DFT results

formula; symmetry; functional; computed energy gap [eV]; expt.
GaN; P4_2/mnm, tetragonal; HSE06; 3.19; GaN (wurtzite, P63mc): band gap 3.42 eV (300 K)
AsGe5HgSbSi2; Imm2, orthorhombic; HSEsol; 0.00; -
As2HfS2; R-3m, rhombohedral; HSE06; 0.42; -
BaGeO3; P63cm; HSE06; 5.65; -
ordered BiOI0.2Cl0.8; P4/ncc, tetragonal; HSE06; 3.35; -
AlIn3LiP3STe; Imm2, orthorhombic; HSE06; 1.26; -
As10Be10Mn4Yb; C2/m, monoclinic; HSE06; 0.70; -
CoNbSn; F-43m, cubic; HSE06; 1.44; -
BeSiP2; Pmc21; HSE06; 1.53; -
La3Ga2AlCr2O12; I41/acd; HSE06; 4.50; -
BiSbSr4Te; I2_12_12_1, orthorhombic; HSE06; 1.83; -
C8MgSi8; R-3m, rhombohedral; HSE06; 2.10; -
AsCsO6Te; P312, trigonal; DD-r2SCANH with spin-orbit coupling; 6.75; -
ordered Sn3Sb0.5As3.5; R-3, rhombohedral; r²SCAN; 0.00; -
Sc3P2Te; P-3m1; r2SCAN+rVV10; 0.00; -
LuHf2B2N2; R-3m; optB86b-vdW; 0.00; -
Al4GeO8; C2/m; HSE06; 5.95; -
HgZn2Se3; Imm2; HSE06; 1.31; -
Cu3NiPd2O6; I4122; HSE06; 2.94; -
ordered MgTe0.75S0.25; P3m1, trigonal; HSE06; 2.74; -
Ge5P6Se18Sr; Pc, monoclinic; HSE06; 2.34; -
RaNiO3; R-3m; r²SCAN; 0.46; -
CuSbSe; Pnma, orthorhombic; HSE06; 0.46; -
Ba3Co2F12; Pn-3m; HSE06; 5.38; -
Ca2O7Ta2; Imma, orthorhombic; r²SCAN; 3.81; -
ClNa4O12V3Zn3; P-43n, cubic; DD-r2SCANH with spin-orbit coupling; 7.21; -
Ti2Ta2Ga5Sb3; P2; HSE06; 0.00; -
MgNaSe2TeY; R3m, rhombohedral; HSE06; 2.12; -
InNaTe2; I4/mcm, tetragonal; HSE06; 1.34; -
KCuThS3; Cmcm; HSE06; 2.96; optical gap 2.95 eV (at an unstated temperature, by optical spectroscopy)
PdBi2; I4/mmm; r²SCAN; 0.00; band gap 0 eV (a metal, no gap)
BiInS; C2/m, monoclinic; HSE06; 0.96; -